VP2O7 (P21), -1.2% biaxial strain in the (100) plane by PBE -> first-shell P bond distance (max.) 1.616 angstrom, strain component in the direction normal to (100) 0.545 %
ordered GaTe0.5Se0.5 (P-3m1), uniaxial ε_[1-100] = +1.5%, ε⊥ = 0 by PBE0 -> computed Eg (direct) 1.687 eV; vs experiment: GaTe0.5Se0.5 (alloy, monoclinic, C2/m): band gap 1.8 eV (nanostructure, photoluminescence)
ordered Hf0.5Zr0.5MoO4 (P2/m) by HSE06 -> net spin moment 0.33 Bohr magnetons per atom
InMnO3 (Pnma) by PET-OMat-S (machine-learned potential) (remark: without LO-TO splitting) -> top zone-centre optical mode 578 cm-1; vs experiment: InMnO3 (hexagonal ferroelectric P6_3cm, P63cm): highest zone-centre phonon 680 cm⁻¹ (10 K, polarised Raman spectroscopy)
AuCuSn2 (P-3m1) by r²SCAN (remark: doubtful: the k-mesh, or the interpolation on it, may be too coarse) -> density of states within about 0.2 eV of the Fermi energy 0.320 states/eV per atom, average Fermi velocity 11.63 10⁵ m/s
Ta4GeC3 (P-43m) by PBEsol -> mean atomic volume 15.9 Å³/atom
chromium mononitride (CrN) (I4/mmm), (100) biaxial strain, ε = +2.4% by MACE-MPA-0 (machine-learned potential) -> mean atomic volume 8.9 Å³/atom; vs experiment: unstrained CrN (Fm-3m): volume 8.92 Å³/atom (diffraction)
dicobalt boride (Co2B) (I4/mcm), (001) biaxial strain, ε = +1.5% by PBE -> density of states within about 0.2 eV of the Fermi energy 1.169 states/eV per atom, DOS spin polarization near EF -53.21 %, maximum site-projected spin moment 1.051 Bohr magnetons, energy relative to the unstrained structure 5.435 meV per atom, average in-plane stress (tensile positive) 6.133 GPa; vs experiment: unstrained Co2B (I4/mcm): ordered moment 0.764 μB (for Co, saturation magnetization)
SO6I2 (C2/c) by LDA -> computed Eg (direct) 1.855 eV
K2CrF4 (Fmmm) by SevenNet-0 (machine-learned potential) (remark: not the ground state) -> mean atomic volume 17.5 Å³/atom
silver aluminium telluride (AgAlTe2) (P-3m1), (0001) biaxial strain, ε = -1.5% by PBEsol (remark: without LO-TO splitting) -> top zone-centre optical mode 282 cm-1
fluorite-type PtAl2 (Fm-3m) by r²SCAN -> mean atomic volume 17.1 Å³/atom; vs experiment: volume 17.20 Å³/atom (diffraction)
3C-SiC (F-43m), -3% biaxial strain in the (110) plane by PBEsol0 -> computed Eg (direct) 6.034 eV; vs experiment: unstrained SiC (cubic, F-43m): smallest direct gap 6.0 eV (300 K)
GaAl2AsSb2 (Imm2) by PET-OMAD-S+D3(BJ) (machine-learned potential) -> mean atomic volume 26.0 Å³/atom
Mo (P6/mmm) by spline MEAM (force field) -> energy relative to bcc 332.5 meV per atom
magnesium germanium nitride (MgGeN2) (P3m1) by SevenNet-l3i5 (machine-learned potential) -> modulus of rigidity (Hill average) 64.61 GPa, E_Hill 167.4 GPa, c11 239.0 GPa, c12 110.5 GPa, c13 70.53 GPa, c33 248.9 GPa
Hg4Se3Te (P3m1) by SevenNet-l3i5 (machine-learned potential) -> softest optical mode frequency at q = 0 (negative if unstable) 16.54 cm-1
TaAl (P4/mmm) by LDA -> mean atomic volume 16.0 Å³/atom
SnGe2S3 (P-3m1) by PBEsol -> softest optical mode frequency at q = 0 (negative if unstable) -73.95 cm-1
In3GaAl2Sb6 (Cm), uniaxial ε_[100] = +2.4%, ε⊥ = 0 by PBEsol -> energy relative to the unstrained structure 4.637 meV per atom, uniaxial stress (+ tensile, − compressive) 1.946 GPa
L11 CoPt, FM ordering by PBEsol -> density of states within about 0.4 eV of the Fermi energy 1.123 states/eV per atom, DOS spin polarization near EF -61.40 %, maximum site-projected spin moment 1.853 Bohr magnetons; vs experiment: CoPt (CuAuI type, P4/mmm): ordered moment 1.6 μB (for Co, ordered)
Ti3W3C5 (Cm), +1.6% biaxial strain in the (001) plane by PET-OMat-S (machine-learned potential) -> energy relative to the unstrained structure 7.594 meV per atom, average in-plane stress (tensile positive) 6.789 GPa
Ag2CuIn (P4/mmm), at 16 GPa by AM05 -> density of states within about 0.2 eV of the Fermi energy 0.263 states/eV per atom
ordered CrHf0.5Zr0.5N2 (Cmmm), (001) biaxial strain, ε = -3% by SevenNet-l3i5 (machine-learned potential) -> energy relative to the unstrained structure 23.68 meV per atom, average in-plane stress (tensile positive) -12.28 GPa